| Compound | Space group | Case | Theory | Volume [Å³ per atom] | expt. |
|---|---|---|---|---|---|
| Ti2SiGe | #47 | - | LDA | 14.6 | - |
| LiMg6FeO8 | #123 | - | MACE-MPA-0 (machine-learned potential) | 9.7 | - |
| Ba2YTaF12 | C222 | +2% uniaxial strain along [010] | PET-OMat-S (machine-learned potential) | 16.1 | - |
| TiW2NbC4 | Pmm2 | - | LAK | 11.1 | - |
| ZrSi2N4 | #6 | - | GFN1-xTB (tight binding) | 12.6 | - |
| LiCuS2 | #58 | - | vdW-DF2 | 18.4 | - |
| 2H-tantalum(IV) sulfide | - | - | LDA | 17.7 | volume 19.18 Å³/atom (diffraction) |
| Lu3InN4 | #65 | - | PBEsol | 13.0 | - |